First-principles data

## CMo₃N₃Nb [#156], neutral point defect V_N (site 1 of 3), 32-atom cell
DFT-LDA results
electronic DOS in a window of about ±0.4 eV centered on the Fermi energy: 0.439 states/eV per atom

## ordered Si₀.₅Ge₀.₅O₂ [#65], (010) slab, 9.3 Å film
LAK results
remark: doubtful: it includes the strain energy of another functional's geometry
surface energy: 1.35 J/m2

## ordered Sc₀.₅In₀.₅N [#123], (110) slab, 11.3 Å film
HSE06 hybrid DFT results
EA: 3.09 eV

## β-indium monoselenide, neutral point defect In_Se, 32-atom cell
r²SCAN+D3(BJ) results
remark: doubtful: the moment doesn't fit the electron count, so bands are partly filled on this k-mesh
computed width of the largest electronic gap close to EF: 0.334 eV
computed HOMO-LUMO energy gap ΔEHL: 0.000 eV
measured: InSe (P63/mmc): band gap = 1.34 eV (as the energy of the lowest free exciton, at 17 K, by optical absorption, on a single crystal)